MnSc7Cl12 (R-3) by DFT (r2SCAN) → volume 23.5 Å³/atom
Sc3ZnN (Cmcm) by DFT (r2SCAN) → volume 16.9 Å³/atom
Hf2ON2 (P1) by DFT (r2SCAN) → volume 12.7 Å³/atom
NaCl-type erbium monoantimonide by r2SCAN+rVV10 → volume 28.5 Å³/atom; vs experimental value: volume 28.46 Å³/atom (diffraction)
Sc₅Zn (No. 12) by DFT (r2SCAN) → volume 23.0 Å³/atom
Ag2Cu4F9 (P-1) by r2SCAN+U → volume 13.0 Å³/atom
La₃NiSr (No. 221) by DFT (r2SCAN) → volume 37.4 Å³/atom
IrO₆YZr (No. 163) by DFT (r2SCAN) → volume 13.1 Å³/atom